compound  space group  case  functional  remark  result  measured
monoclinic As3 Ga3 In4 Sb4  Cm, No. 8  pressurized to 4.5 GPa  r²SCAN  -  cell parameter a 18.61 Å; cell length b 4.278 Å; unit-cell parameter c 10.42 Å; mass per unit volume 5.965 g cm⁻³; average nearest-neighbour interatomic distance 2.543 Å; shortest bond length from In to its first coordination sphere 2.586 Å  -
Sn2GeSiO8  C2  -  PBEsol  -  cell parameter a 7.039 Å; cell length b 7.027 Å; unit-cell parameter c 7.668 Å; mass per unit volume 4.081 g cm⁻³; average nearest-neighbour interatomic distance 1.741 Å; conventional-cell β 90.36 degrees  -
ZrRh  Pm-3m  -  PBE  -  cell parameter a 3.295 Å; mass per unit volume 9.009 g cm⁻³; average nearest-neighbour interatomic distance 2.854 Å  a = 3.255 Å (diffraction)
monoclinic Hf1 Nb2 O8 Zr1  Pm, No. 6  ε_[001] = -0.75%, uniaxial  PBEsol  -  cell parameter a 5.356 Å; cell length b 3.289 Å; unit-cell parameter c 7.750 Å; mass per unit volume 7.414 g cm⁻³; average nearest-neighbour interatomic distance 2.063 Å; shortest bond length from Nb to its first coordination sphere 2.042 Å  -
cubic In2 Li1 Pt1  Fm-3m, No. 225  -  PBEsol  -  cell parameter a 6.506 Å; mass per unit volume 10.41 g cm⁻³; average nearest-neighbour interatomic distance 2.817 Å  -
orthorhombic Ni3 Si4 Tm2  Cmce, No. 64  -  PBE  -  cell parameter a 5.319 Å; cell length b 14.11 Å; unit-cell parameter c 7.030 Å  -
Ca2MgH4P2O10  P-1  +2% biaxial strain in the (001) plane  PBEsol  -  cell parameter a 5.550 Å; cell length b 5.818 Å; unit-cell parameter c 6.734 Å; mass per unit volume 2.902 g cm⁻³; average nearest-neighbour interatomic distance 1.493 Å; shortest bond length from Ca to its first coordination sphere 2.388 Å  Ca2MgH4P2O10 (P-1): a = 5.734, b = 6.78, c = 5.441 Å (single crystal, single-crystal diffractometry, on the paper's own axes); unstrained Ca2MgH4P2O10 (collinsite, P-1): density = 2.955 g/cm³ (single crystal, calculated from X-ray cell)
rhombohedral C4 Ge1 Pb5  R3m, No. 160  pressurized to 6 GPa  LDA  -  cell parameter a 3.715 Å; unit-cell parameter c 47.62 Å; mass per unit volume 10.12 g cm⁻³; average nearest-neighbour interatomic distance 2.272 Å; shortest bond length from C to its first coordination sphere 2.211 Å; maximum first-shell C–neighbour separation r_max 2.267 Å  -
rhombohedral Cd1 O3 Sn1  R32, No. 155  +2% (11-20) biaxial strain  PBE  -  cell parameter a 5.710 Å; unit-cell parameter c 14.92 Å; mass per unit volume 6.739 g cm⁻³; average nearest-neighbour interatomic distance 2.142 Å; shortest bond length from Cd to its first coordination sphere 2.225 Å; maximum first-shell Cd–neighbour separation r_max 2.600 Å  unstrained Cd1 O3 Sn1 (perovskite type, Pnma): density = 7.615 g/cm³ (X-ray cell volume)
trigonal S1 Se1 Zn2  P3m1, No. 156  -3.6% (0001) biaxial strain  r²SCAN  -  cell parameter a 3.765 Å; unit-cell parameter c 26.15 Å; mass per unit volume 5.004 g cm⁻³; average nearest-neighbour interatomic distance 2.342 Å; shortest bond length from Se to its first coordination sphere 2.383 Å; maximum first-shell Se–neighbour separation r_max 2.438 Å  -
monoclinic C5 Ge2 Pb3 Si4  Cm, No. 8  -  PBEsol  doubtful  cell parameter a 14.59 Å  -
orthorhombic Hf1 N2 Zr1  Pmmn, No. 59  ε_[010] = -2.25%, uniaxial  PBE  -  cell parameter a 3.184 Å; cell length b 5.345 Å; unit-cell parameter c 5.520 Å; mass per unit volume 10.52 g cm⁻³; average nearest-neighbour interatomic distance 2.257 Å; shortest bond length from Zr to its first coordination sphere 2.292 Å  -